DFT results

formula; space group; lab value; functional; average volume per atom [A^3/atom]
Pd4AuTe8; R-3m; -; r²SCAN+rVV10; 26.5
LaScTe2; R-3m; -; r²SCAN+rVV10; 29.2
Li2CaNpCl8; P-1; -; r²SCAN+U; 27.6
Ra2MnNpO6; Fm-3m; -; r²SCAN+U; 15.5
Pd7As; Fm-3m; -; r²SCAN; 15.0
Li2ScInCl6; R-3; -; r²SCAN+rVV10; 25.8
YAuSi2; P21/m; -; r²SCAN; 18.9
BaNiGa2; R-3m; -; r²SCAN; 22.6
C8H14CoO12; P-1; volume 9.14 Å³/atom (298 K, diffraction); r²SCAN+U+rVV10; 8.5
Zr2Ni2Zn3; C2/m; -; r²SCAN; 15.2
HgGaCl3; P21; -; r²SCAN+rVV10; 25.3
CdInSnBr5; C2/c; -; r²SCAN+rVV10; 35.1
ErPt2Si2; I4/mmm; -; r²SCAN; 16.9
FrAuTl2; Cmcm; -; r²SCAN; 35.6
Ba2V5O8(PO4)4; Cm; -; r²SCAN+U; 14.2
IrPt2Ge4; C2/m; -; r²SCAN; 17.0